First-principles data

compound & space group & case & expt. & functional & remark & result \\
\hline
ordered Zr0.5Ti0.5O2 & P2/c & (001) facet, d_slab = 10.2 Å & - & vdW-DF-cx & doubtful: it includes the strain energy of another functional's geometry & surface energy 1.20 J/m2 \\
In5AlTe6 & - & sheet & - & AM05 & doubtful & electron affinity 3.60 eV \\
vacancy-ordered double perovskite Br6Rb2Te & Fm-3m & potassium-on-rubidium substitution, 1 in 8 & - & PET-MAD-S 1.6 (machine-learned potential) & - & substitution energy 0.22 eV \\
K2As2SnS6 & P-3 & - & - & r2SCAN & - & hole mass (harmonic mean over directions) 1.162 m_e \\
tetragonal copper cadmium germanium selenide & - & (100) facet, d_slab = 5.7 Å & - & r2SCAN & - & electron affinity 4.41 eV \\
ScInSi2O7 & C2 & - & - & LDA & - & theoretical band gap 3.69 eV \\
ordered TiGe0.5Si1.5 & P2/c & (010) facet, d_slab = 8.3 Å & - & r2SCAN & - & work function 4.56 eV \\
HfTe5 & Cmcm & sheet, 2 layers & - & r2SCAN+rVV10 & - & work function 4.44 eV \\
indium monotelluride & P-6m2 & 2D sheet, 2 ML & - & r2SCAN+D3(BJ) & - & ionization potential 5.30 eV \\
CdZnSiO4 & I2_12_12_1 & neutral Zn on the Si site (Zn_Si), supercell size: 28 atoms, reference: pure elements & - & r2SCAN+rVV10 & doubtful: it includes the strain energy of another functional's geometry & formation energy 8.85 eV \\
Ag2NiSn & Pmn21 & (100) surface, 4.6 Å film & - & PBEsol & - & density of states within about 0.2 eV of the Fermi level 0.581 states/eV per atom \\
Nb2AsP & Imm2 & - & - & PBE & doubtful: it includes the strain energy of another functional's geometry & formation energy -0.85 eV/atom \\
ordered In0.5Ga0.5As & P1 & - & - & PBEsol & - & lattice constant a 4.154 Å; lattice constant b 7.222 Å; lattice constant c 10.99 Å \\
YNbO4 & P21 & (001) surface, 5.3 Å film & bulk YNbO4 (monoclinic fergusonite, C2/c): band gap 4.55 eV (powder, UV-vis diffuse reflectance) & PBEsol & - & theoretical band gap 2.33 eV \\
CsCl-type IrGa & - & - & volume 13.55 Å³/atom (diffraction) & LDA & - & volume 13.6 Å³/atom \\
1T-platinum diselenide & P-3m1 & Cl atom occupying a Se lattice site (Cl_Se), -1.5% (0001) epitaxial strain, dopant fraction 1/18 & - & PBE & - & density of states within about 0.4 eV of the Fermi level 0.293 states/eV per atom \\
LaCu2Ge2 & I4/mmm & (100) facet, d_slab = 6.3 Å & - & PBEsol & - & work function 4.00 eV \\
AlBP2 & Cm & (010) facet, d_slab = 8.3 Å & - & PBEsol & - & density of states at the Fermi level 0.361 states/eV per atom \\
zinc blende cadmium sulphide & - & (110) facet, d_slab = 10.3 Å & CdS (P63mc): electron affinity 4.5 eV (n-type) & r2SCAN & - & electron affinity 4.23 eV \\
RhPt & R-3m & (11-20) facet, d_slab = 9.5 Å & - & PBE & doubtful: it includes the strain energy of another functional's geometry & surface energy 2.05 J/m2 \\
Mg6SnAs & Amm2 & Ag substituting for Mg (next to 10 Mg and 2 Sn), 8.33% Ag & - & PBEsol & - & lattice constant a 5.015 Å; lattice constant b 5.977 Å; lattice constant c 11.42 Å; mean distance from the doped site to its 12 nearest neighbours 3.078 Å; change in volume per atom -2.777 % \\
ordered Sn0.25Si0.75 & P3m1 & (11-20) facet, H-capped slab of thickness 4.0 Å & - & PBEsol & - & electron affinity 2.82 eV \\
ordered MoS1.5Se0.5 & P-6m2 & neutral S vacancy (V_S) (site 2 of 3), supercell size: 36 atoms, reference: pure elements & - & MACE-MPA-0 (machine-learned potential) & doubtful: it includes the strain energy of another functional's geometry & formation energy 2.39 eV \\
ScSnSe2I & I-4m2 & (100) facet, d_slab = 4.5 Å & - & PET-OMat-S (machine-learned potential) & - & surface energy 0.16 J/m2 \\